Calculated properties

* VSe in P$\bar{6}$m2: BEEF-vdW volume 15.8 Å³ per atom; vs experimental value: VSe (P63/mmc): volume 16.59 Å³/atom (diffraction)
* Ca6S5 in C2/m: HISS calculated band gap 1.07 eV
* BaSe in P6$_3$/mmc: LDA calculated smallest direct gap 1.876 eV; vs experimental value: BaSe (NaCl type, Fm-3m): smallest direct gap 3.66 eV (single crystal, 2 K, direct gap at X point)
* Al$_4$BAs$_3$Bi$_2$ in R3m, constrained to the Al$_4$BAs$_3$Sb$_2$ lattice: HSE06 calculated band gap 0.00 eV
* Cu$_3$V$_2$O$_8$ in P$\bar{1}$: OFR2 (remark: doubtful: it includes the strain energy of another functional's geometry) formation energy -1.59 eV per atom
* Hf$_2$GaC in R$\bar{3}$m: optB86b-vdW volume 16.0 Å³ per atom
* rock-salt InAs in Fm-3m, +2% biaxial strain in the (001) plane: PBEsol calculated band gap 0.00 eV; vs experimental value: unstrained InAs (zinc blende, F-43m): band gap 0.36 eV
* Nb$_5$WC$_3$ in P3m1: MACE-MPA-0 (machine-learned potential) elastic constant C44 64.30 GPa, Poisson's ratio (Hill average) 0.343, longitudinal speed of sound in a polycrystal 6.193 km/s, transverse speed of sound in a polycrystal 3.029 km/s, elastic Debye temperature 422.5 K
* KScS$_2$ in P$\bar{3}$m1: LDA calculated band gap 1.53 eV
* Au2Ag3 in C2/m: r²SCAN+D3(BJ)+SOC density of states within about 0.2 eV of the Fermi level 0.247 states/eV per atom
* Al4CS2O2 in Cmc21: r²SCAN+rVV10 (remark: doubtful: the cell and its end members may not have kept one structure) energy of mixing from Al4CO4 and Al4CS4 in the Cmc21 structure 116.6 meV/atom
* Sr$_2$Ca$_2$Zn$_2$BiAs$_3$ in Cm: PBEsol (remark: doubtful: the gap is so narrow that the bands may be inverted) electron effective mass 0.29 electron masses